Computed values

HSE06@PBE predicts that C54 RuAl2 has a theoretical smallest direct gap of 1.734 eV.

GW (G0W0 from HSE06) gives ZnCdSSe (space group Cm) (under 1 GPa) a theoretical smallest direct gap of 2.597 eV. As measured, Cd0.5Zn0.5S0.5Se0.5 (wurtzite, P63mc) has a band gap of 2.43 eV (film, 300 K, optical transmission).